First-principles data

When a sheet of BiSbSe<sub>2</sub>Te (R3m) (1L) is calculated with HSE06@PBE, the E<sub>vac</sub> − E<sub>VBM</sub> is 5.81 eV.
When a neutral vacant carbon site (next to 3 Si and 1 Ti) in TiSiC<sub>2</sub> (P6<sub>3</sub>mc) (32-atom host supercell, chemical potentials taken from the elemental phases) is calculated with PBE (remark: doubtful: it includes the strain energy of another functional's geometry), the energy of formation is 1.99 eV.
In the lab, Fe (Fm-3m) shows a volume of 11.58 Å³/atom (diffraction). When Fe (Fm-3m) is calculated with PET-OMat-S (machine-learned potential), the cell volume per atom is 10.3 Å3/atom.
When C40 NbSi<sub>2</sub> is calculated with LDA, the electronic DOS in a window of about ±0.2 eV centered on the Fermi energy is 0.391 states/eV per atom.
We ran r2SCAN on a (11-20) film of CaSi<sub>2</sub> (ca. 8 Å thick, outermost calcium exchanged for magnesium) and found that its calculated band-gap energy is 0.00 eV.
When the (0001) surface of CoTiO<sub>3</sub> (R-3) (14.0 Å slab) is calculated with PBE0, the magnetization M is 0.60 μB per atom.
We ran PBE on Pb substituting for Bi in rhombohedral Bi (R-3m) (6.25% Pb) and found that its unit-cell edge length a is 4.554 Å, its unit-cell parameter c is 12.12 Å, its doped-site bond distance d<sub>avg</sub>, averaged over the 3 nearest neighbours is 3.137 Å and its relative change in volume per atom is -0.730 %.
We ran BLYP on nitrogen-site carbon (next to 1 Al and 4 Sc) in ScAl<sub>2</sub>N<sub>3</sub> (P-3m1) (on 1 of 18 sublattice sites) and found that its calculated largest spacing between adjacent energy levels near the Fermi level is 1.979 eV and its calculated HOMO-LUMO gap is 0.000 eV.
We ran PBE on a neutral carbon-on-silicon antisite defect in wurtzite SiC (48-atom host supercell) and found that its average displacement of first-nearest-neighbor atoms away from the defect site is -0.216 Å and its largest host-atom relaxation distance is 0.222 Å.
When Co<sub>3</sub>NiPtCu<sub>3</sub>Al<sub>8</sub> (Pmm2) is calculated with LDA, the magnetization M is 0.00 μB per atom.
When AsP<sub>3</sub> (R-3m) is calculated with PBE+D3(BJ), the crystallographic density D<sub>x</sub> is 4.099 g/cm³, the average nearest-neighbor distance ⟨d<sub>NN</sub>⟩ is 2.317 Å, the unit-cell edge length a is 7.060 Å, the unit-cell parameter c is 9.450 Å, the average distance between As and its 3 nearest neighbours is 2.437 Å and the average distance between P and its 3 nearest neighbours is 2.330 Å.
Experiment gives CuSc (Pm-3m) a volume of 17.26 Å³/atom (diffraction). When CuSc (Cmcm) is calculated with PET-OMAD-S (machine-learned potential), the cell volume per atom is 17.0 Å3/atom.